revPBE+D3 gives Cs2ZnGe3Te8 (space group P212121, orthorhombic) a unit-cell parameter a of 8.094 Å, a length of lattice vector b of 12.826 Å and a unit-cell parameter c of 18.657 Å. When it is measured, a = 8.134, b = 13.114, c = 18.826 Å (293 K, diffraction, on the paper's own axes).

RPBE predicts that Ba5Ta4O15 (space group P-3m1) has a unit-cell parameter a of 5.895 Å and a unit-cell parameter c of 12.110 Å. As measured, Ba5Ta4O15 (P-3m1) has a = 5.79, c = 11.75 Å (Ba5Ta4O15 type).

r²SCANh predicts that orthorhombic Fe7C3 (space group Pnma, orthorhombic) has a mean atomic volume of 9.3 Å3/atom. Measurements on it find a volume of 9.31 Å³/atom (diffraction).

HSE06+D3 gives Be3Mn4Si3O12S (space group P-43n) (remark: D3 may have made this false) a calculated energy band gap of 4.78 eV.

BLYP gives monoclinic Ag2Te (remark: it relaxed far from the starting structure) a mean atomic volume of 60.6 Å3/atom. Measurements on Ag2Te (P21/c) find a volume of 22.56 Å³/atom (297 K, diffraction).

revTPSS predicts that Nb3Ir (space group Pm-3n, cubic) has a longitudinal sound velocity of 5.78 km/s, a transverse sound velocity vt of 3.10 km/s and a ΘD of 398 K. Experimentally, Nb3Ir (Pm-3n) has a Debye temperature of 377 K (calorimetric, specific heat).

B3LYP gives BaY2CuO5 (space group Pnma) a mean atomic volume of 14.1 Å3/atom. Experiment gives it a volume of 13.65 Å³/atom (diffraction).

G0W0@r²SCAN, plus r²SCAN's shift by spin-orbit coupling predicts that In2BP3O12 (space group P63/m) (on the r2SCAN structure) has a calculated energy band gap of 7.50 eV.